- monoclinic BiSrBS4 [C2/m, No. 12]: PET-MAD-S 1.6+D3(BJ) (machine-learned potential) volume 23 Å³ per atom
- orthorhombic AuAg3La6 [Amm2, No. 38]: r²SCAN volume 29 Å³ per atom
- rhombohedral Sr2SiGeH12 [R-3m, No. 166]: r²SCAN volume 10 Å³ per atom
- tetragonal Sn2ZnTm [P4/nmm, No. 129]: r²SCAN volume 23 Å³ per atom
- orthorhombic AgRaLiAs2 [F222, No. 22]: SCAN+rVV10 volume 23 Å³ per atom
- tetragonal RuScC2 [P4/nmm, No. 129]: HISS volume 11 Å³ per atom
- rhombohedral FeMn [R-3m, No. 166]: MEAM (force field) volume 12 Å³ per atom
- orthorhombic BaPd2AsBi [Fmmm, No. 69]: r²SCAN volume 24 Å³ per atom
- CaNi2Ga2 [Fmmm]: GGA-PBEsol volume 16 Å³ per atom
- orthorhombic CrW5Mo3 [Imm2, No. 44]: r²SCAN volume 15 Å³ per atom
- orthorhombic PdZrGe [Pnma, No. 62]: MACE-MPA-0+D3(BJ) (machine-learned potential) volume 17 Å³ per atom
- tetragonal In2KClBr2 [I4/mmm, No. 139]: PET-MAD-S 1.6 (machine-learned potential) volume 35 Å³ per atom
- tetragonal RaLi2SiS4 [I-42m, No. 121]: GGA-PBEsol volume 22 Å³ per atom
- GaIn4AsPSb3 [Pm]: r²SCAN volume 31 Å³ per atom
- orthorhombic Ba2STe [Pmmn, No. 59]: GGA-PBEsol volume 37 Å³ per atom
- tetragonal Au6Cu2TiZr3 [I4mm, No. 107]: GGA-PBEsol volume 17 Å³ per atom
- monoclinic NbTa3N4O4 [Cm, No. 8]: r²SCAN volume 14 Å³ per atom
- Pd [R-3m]: PET-OMat-S (machine-learned potential) volume 15 Å³ per atom [observed: Pd (Fm-3m): volume = 14.71 Å³/atom (diffraction)]
- ZnSiO3 [Pnma]: HSE volume 8 Å³ per atom [observed: ZnSiO3 (C2/c): volume = 11.05 Å³/atom (diffraction)]
- monoclinic Al8Au3CuCa [C2/m, No. 12]: MACE-MPA-0 (machine-learned potential) volume 17 Å³ per atom
- orthorhombic SnAg2RaS4 [I222, No. 23]: GGA-PBEsol volume 25 Å³ per atom
- orthorhombic Ti2PbBaO6 [Pmm2, No. 25]: HSE volume 13 Å³ per atom
- RuFeAl2 [Fm-3m]: GGA-PBEsol volume 12 Å³ per atom
- triclinic Cs4Se2TeS3 [P1, No. 1]: r²SCAN volume 39 Å³ per atom
- orthorhombic IrY3 [Pnma, No. 62]: r²SCAN volume 27 Å³ per atom
- Ca2In [Pnma]: PET-MAD-S 1.6 (machine-learned potential) volume 32 Å³ per atom [observed: volume = 32.53 Å³/atom (diffraction)]
- triclinic PbMgTeSe [P-1, No. 2]: SevenNet-l3i5 (machine-learned potential) volume 28 Å³ per atom
- Fr4RbBr5 [Immm]: r2SCAN+rVV10 volume 48 Å³ per atom
- rhombohedral ZnNiIrBa [R3m, No. 160]: r2SCAN+rVV10 volume 21 Å³ per atom
- Si2S [P21/m]: rev-vdW-DF2 (remark: doubtful: it relaxed to a cell whose proportions differ from the given one's by over 8%) volume 21 Å³ per atom
- monoclinic Tl2LaAcTe3Se [Pm, No. 6]: GGA-PBEsol volume 36 Å³ per atom
- hexagonal niobium monoselenide (NbSe) [P-6m2, No. 187]: WC volume 18 Å³ per atom